DFT results

When Cd5HgSe6 (P3m1) is calculated with GGA-PBE (remark: doubtful: it includes the strain energy of another functional's geometry), the formation energy is -0.54 eV per atom. We ran r²SCAN on In3GaSb2As2 (P-4m2) and found that its volume is 30.3 Å³ per atom. We ran r²SCAN on rutile NbO2 (P42/mnm) (at 6 GPa) and found that its density of states within about 0.2 eV of the Fermi level is 0.437 states/eV per atom. When a 2D sheet of Ge2SSe is calculated with GGA-PBEsol, the electron affinity is 3.36 eV. When Cs4BiNbI12 (R-3m) is calculated with GGA-PBE (remark: doubtful), the hole mass (harmonic mean over directions) is 1.335 m_e. When bct Sn (I4/mmm) is calculated with PBE+D3, the elastic Debye temperature is 119.6 K. Experiment gives Sn (phase not stated) a Debye temperature of 195 K (calorimetric, low-temperature limit). When Mn2PF (Pm) is calculated with GGA-PBE, the density is 4.067 g/cm³, the mean distance to the nearest neighbour is 2.157 Å, the lattice constant a is 5.631 Å, the lattice constant b is 3.323 Å, the lattice constant c is 7.002 Å and the β of the conventional cell is 95.05 °. We ran PET-OMAD-S (machine-learned potential) on NbTi3C2Si2 (Pmm2) (-0.5% biaxial strain in the (010) plane) and found that its volume is 13.4 Å³ per atom. We ran GGA-PBEsol on TlAlPAs (Cc) and found that its calculated smallest direct gap is 0.396 eV. We ran GGA-PBEsol on Sr2ZrSnO6 (Fm-3m) and found that its volume is 13.7 Å³ per atom. We ran MACE-MPA-0 (machine-learned potential) on PbSiGe2 (P3m1) (remark: without LO-TO splitting) and found that its highest zone-center phonon frequency is 323 cm⁻¹. When CoNiSi4 (P4/mmm) (+2% biaxial strain in the (001) plane) is calculated with r²SCAN+rVV10, the density of states within about 0.2 eV of the Fermi level is 0.171 states/eV per atom, the energy relative to the unstrained cell is 7.722 meV/atom and the mean in-plane stress, positive in tension is 4.669 GPa. We ran GGA-PBEsol on AlCu2GaO4 (P-3m1) and found that its static dielectric constant is 10.0. We ran HSE06@PBE on ZrSnPtSe6 (R3) and found that its calculated band gap is 1.14 eV. We ran optB88-vdW on low cristobalite (SiO2) (-1.5% uniaxial strain along [001]) and found that its volume is 12.4 Å³ per atom. Experimentally, unstrained SiO2 (P41212) has a volume of 14.27 Å³/atom (296 K, diffraction). We ran AM05 on ScTaO4 (I-4m2) (-3% uniaxial strain along [100]) and found that its volume is 13.0 Å³ per atom. When anatase HfO2 (-0.5% biaxial strain in the (001) plane) is calculated with r²SCAN, the volume is 13.8 Å³ per atom. In the lab, unstrained HfO2 (P21/c) shows a volume of 11.53 Å³/atom (diffraction). We ran SevenNet-0 (machine-learned potential) on PdNi3SiGe3 (Pm) and found that its lowest optical phonon at the zone centre (negative if imaginary) is 70.34 cm⁻¹. We ran MACE-MPA-0 (machine-learned potential) on Bi2Sb (C2/m) (+2% uniaxial strain along [001], other dimensions held) and found that its energy relative to the unstrained cell is 1.886 meV/atom and its uniaxial stress, positive in tension is 0.842 GPa. We ran GW (G0W0@PBEsol) on TiO2 (P42/nmc) and found that its calculated smallest direct gap is 3.978 eV. Experiment gives TiO2 (anatase, I41/amd) a smallest direct gap of 3.5 eV. We ran GW (G0W0@PBE) on KLiTe (P4/nmm) (+1.5% biaxial strain in the (001) plane) and found that its calculated band gap is 3.91 eV. When NiAl5 (C2/m) (+1.5% biaxial strain in the (001) plane) is calculated with EAM (force field), the volume is 14.9 Å³ per atom. When In3PAs2 (P3m1) is calculated with GGA-PBEsol, the formation energy is -0.19 eV per atom. We ran GGA-PBE on HgZrNSb (P3m1) (remark: doubtful) and found that its density of states within about 0.2 eV of the Fermi level is 0.167 states/eV per atom. When Ga2SbCl (P-6m2) (at 2 GPa) is calculated with rev-vdW-DF2, the volume is 25.3 Å³ per atom. We ran GGA-PBEsol on CuAlTi2O6 (R3) (-1.5% biaxial strain in the (0001) plane) (remark: doubtful) and found that its mean electronic relative permittivity is 9.651 and its long-wavelength refractive index (mean over directions) is 3.107. We ran r²SCAN on Hf3ZrTiN5 (Imm2) and found that its calculated band gap is 0.00 eV. We ran GGA-PBE on SiSn (P-3m1) and found that its mean Fermi velocity is 4.405 10⁵ m/s, its shear modulus (Hill average) is 21.97 GPa, its Young's modulus (Hill average) is 57.19 GPa, its elastic constant C11 is 69.48 GPa, its elastic constant C12 is 36.26 GPa and its elastic constant C13 is 29.39 GPa. We ran rev-vdW-DF2 on MoSeTe (P-6m2) and found that its lattice constant a is 3.415 Å, its lattice constant c is 13.54 Å, its density is 7.346 g/cm³ and its mean distance to the nearest neighbour is 2.638 Å. When Ti2GeO6 (C222) (+1.2% uniaxial strain along [100]) is calculated with GGA-PBEsol, the lattice constant a is 5.727 Å, the lattice constant b is 9.655 Å, the lattice constant c is 6.137 Å, the density is 2.587 g/cm³, the mean distance to the nearest neighbour is 1.771 Å and the shortest distance from Ge to its first shell of neighbours is 1.743 Å. When Be3ZnO4 (Amm2) (+3.6% shear strain between [001] and [010]) is calculated with GGA-PBEsol, the mean distance to the nearest neighbour is 1.659 Å, the shortest distance from O to its first shell of neighbours is 1.587 Å and the longest distance from O to its first shell of neighbours is 1.951 Å. When TaN (P-6m2) is calculated with r²SCAN, the formation energy is -1.33 eV per atom. When TaN (phase not stated) is measured, the formation enthalpy is -252.3 kJ/mol, or -1.307 eV/atom (298 K).